Simulation summary

compound & space group & system & theory & remark & result & expt. \\
\hline
IrCuB & Fdd2 & - & r²SCAN & - & volume per atom 11.7 Å³ per atom & volume = 11.74 Å³/atom (diffraction) \\
SrSnGeO5 & C2/c & - & a calculation of effective masses (r2SCAN on HSE06's structure, without spin-orbit coupling) & - & minimum eigenvalue of the hole effective-mass tensor 1.51 m_e; largest principal effective mass of holes 25.33 m_e; splitting between the top two valence bands at the VBM 0.52 eV; minimum energy separation to the next conduction band for states near the CBM 2.65 eV; minimum splitting between the top two valence bands near the VBM 0.20 eV & - \\
chrysoberyl-type beryllium chromite & - & - & r2SCAN+U & - & ΔE$_{f}$ -2.58 eV/atom & - \\
trigonal bismuth(III) iodide & P-31m, trigonal & - & r2SCAN+rVV10 & - & ΔE$_{f}$ -0.51 eV/atom & BiI3 (R-3): formation enthalpy = -150 kJ/mol (298 K) \\
Na3AuTe2 & R-3c & - & HSE & - & theoretical E$_{g}$ (direct) 3.10 eV & - \\
orthorhombic ScTeCl & Pmmn, orthorhombic & - & r2SCAN+D4 & - & theoretical Kane energy at the minimum direct band gap 0.00 eV & - \\
cubic LuCu$_{4}$Ga & F-43m, cubic & - & r²SCAN & - & D$_{calc}$ 9.77 g/cm3; energy above the convex hull of competing phases 7 meV atom⁻¹; cohesive energy per atom 4.08 eV/atom; N(E$_{F}$) 0.08 per eV per atom & - \\
orthorhombic SrBiO$_{2}$Br & Cmcm, orthorhombic & - & G0W0 with spin-orbit coupling & - & theoretical band gap 4.75 eV & - \\
hexagonal Sc$_{2}$B$_{2}$Cl & P6$_{3}$/mmc, hexagonal & - & r2SCAN+rVV10 & - & net magnetization 0.00 Bohr magnetons per atom & - \\
hexagonal Cs$_{2}$BaP$_{2}$ & P6$_{3}$/mmc, hexagonal & temperature: 300 & Boltzmann equation in PET-MAD, on a structure that the potential relaxed and DFT didn't & - & average lattice thermal conductivity at 300 K from the Boltzmann transport equation with a machine-learned potential 1.04 W/mK; MLIP-BTE lattice thermal conductivity κ$_{L}$ in the best-conducting direction at 300 K 1.10 W/mK; lowest directional lattice thermal conductivity at 300 K from the Boltzmann transport equation with a machine-learning interatomic potential 0.93 W/mK; MLIP-based Boltzmann-transport lattice thermal conductivity anisotropy (highest/lowest direction) at 300 K 1.19; isotopically pure mean κ$_{L}$ at 300 K (MLIP, BTE) 1.04 W/mK; average phonon linewidth as a percentage of frequency at 300 K from a BTE calculation with a machine learning potential (MLP) 4.8 % & - \\
orthorhombic DyCrB$_{4}$ & Pbam, orthorhombic & - & r²SCAN & 4f moments left out & largest local moment 1.64 μB; saturation magnetization 0.00 T; absolute DOS spin polarization at E$_{F}$ 0.0 %; magnetic energy difference ΔE = E$_{other}$ − E$_{FM}$ (lowest-energy other order) -220 meV per magnetic atom & - \\
Sr2NbO3N & Cc & - & r2SCAN+rVV10 & - & volume per atom 14.8 Å³ per atom & - \\
tetragonal Ti$_{6}$MoGe & I4/mmm, tetragonal & - & r²SCAN & - & D$_{calc}$ 5.76 g/cm3; cohesive energy per atom 4.89 eV/atom; N(E$_{F}$) 0.743 per eV per atom & - \\
orthorhombic LaMg$_{2}$NiIn$_{2}$ & Cmcm, orthorhombic & - & r2SCAN, from the Fermi surface & - & mean plasma energy ħω_p 3.80 eV & - \\
monoclinic Hf$_{2}$Ge$_{2}$Te$_{5}$Se & Cm, monoclinic & - & r2SCAN+rVV10 & - & volume per atom 29.7 Å³ per atom & - \\
MoReAl2Ge2 & P4mm & - & linear response in PBEsol & - & electron-phonon coupling strength 0.21 & - \\
NbAs & P-6m2 & - & r²SCAN & - & phonon-limited resistivity at 300 K along the most conductive direction (r2SCAN) 15.31 μΩ cm; resistivity anisotropy ρ$_{max}$/ρ$_{min}$ (r2SCAN) 2.63; r2SCAN electron-phonon resistivity at 77 K in the Ziman approximation 2.88 μΩ cm; phonon-limited (1/ρ)(dρ/dT) at T = 300 K from r2SCAN 0.39 % per K; Drude momentum relaxation time at T = 300 K calculated with r²SCAN 48.6 fs; ħω_p (r²SCAN) 1.96 eV & - \\
rhombohedral CsLaS$_{2}$ & R-3m, rhombohedral & - & r²SCAN & - & electronic contribution to the dielectric constant from r2SCAN 4.44 & - \\
KTlTe3 & Cc & gap: own, wavelength: 2000, thickness: 500 & r2SCAN+rVV10 with independent particles and r2SCAN+rVV10's gap & - & high-frequency dielectric constant ε$_{∞}$ in the independent-particle approximation 13.76 & - \\
tetragonal TaGa$_{3}$ & I4/mmm, tetragonal & - & r²SCAN & - & volume per atom 15.6 Å³ per atom & volume = 16.05 Å³/atom (diffraction) \\
tetragonal LiCoBeAl & P4mm, tetragonal & - & r²SCAN & - & net magnetization 0.00 Bohr magnetons per atom & - \\
rhombohedral BNT & R3, rhombohedral & - & HSE & - & volume per atom 11.7 Å³ per atom & - \\
rhombohedral Y$_{2}$B$_{3}$H & R-3m, rhombohedral & - & r²SCAN & - & ΔE$_{f}$ -0.62 eV/atom & - \\
orthorhombic ThIn & Pbcm, orthorhombic & - & r²SCAN & - & D$_{calc}$ 10.05 g/cm3; energy above the convex hull of competing phases 61 meV atom⁻¹; cohesive energy per atom 4.53 eV/atom; N(E$_{F}$) 1.06 per eV per atom & - \\
rhombohedral Ca$_{2}$Si$_{2}$I & R-3m, rhombohedral & - & r2SCAN+rVV10 & - & lowest intraband plasma frequency over all polarization directions 1.08 eV; highest Drude plasma frequency along any direction 5.06 eV; rms electron velocity at the Fermi level 7.07 10⁵ m/s; ρλ product 22.2 10⁻¹⁶ Ω m²; ρλ along the best axis 15.6 10⁻¹⁶ Ω m²; (ρλ)_max (worst axis) 145.4 10⁻¹⁶ Ω m² & - \\
SbS3F5 & P1 & - & HSE & - & theoretical E$_{g}$ (direct) 1.27 eV & - \\
monoclinic K$_{2}$PbH$_{2}$S$_{3}$ & Cm, monoclinic & - & r2SCAN+rVV10 & - & net magnetization 0.00 Bohr magnetons per atom & - \\
tetragonal YFe$_{2}$Al$_{2}$ & I4/mmm, tetragonal & - & r²SCAN & - & D$_{calc}$ 4.91 g/cm3; cohesive energy per atom 4.25 eV/atom; N(E$_{F}$) 0.57 per eV per atom & - \\
LiPd4InSi & P4/mmm & - & GGA-PBEsol & - & phonon-limited resistivity along the most conductive direction at 300 K 4.58 μΩ cm; electrical resistivity anisotropy ratio (max/min) 1.96; phonon-limited electrical resistivity at 77 K from the Ziman formula 1.12 μΩ cm; phonon-limited temperature coefficient of resistivity α (300 K) 0.37 % per K; electron mean free time in the Drude model at 300 K 23.4 fs; Drude plasma frequency ω$_{p}$ from PBEsol 5.55 eV & - \\
AgPO3 & P21/c & - & r2SCAN+rVV10 & - & net magnetization 0.00 Bohr magnetons per atom & - \\
orthorhombic Mg$_{3}$Hg$_{2}$Sn & Pmma, orthorhombic & wavelength: 250, thickness: 10 & PBEsol, from the optical spectrum & - & ω$_{p}$,intra 8.21 eV & - \\
CsTe2O6 & R-3m & - & r²SCAN & - & r2SCAN coherence fraction κ$_{C}$/(κ$_{P}$ + κ$_{C}$) at 300 K 15 %; max-to-min anisotropy ratio of the phonon thermal conductivity at 300 K from r²SCAN BTE calculations 1.03; r2SCAN BTE phonon thermal conductivity κ$_{ph}$ in the direction of poorest heat conduction at 300 K 2.50 W/mK; r2SCAN average phonon linewidth-to-frequency ratio at 300 K 2.5 %; κ$_{L}$ along the highest-κ direction at 300 K (r2SCAN, BTE) 2.58 W/mK; Λ at κ$_{cum}$/κ$_{L}$ = 0.5 (r2SCAN phonon BTE, 300 K) 11.5 nm & - \\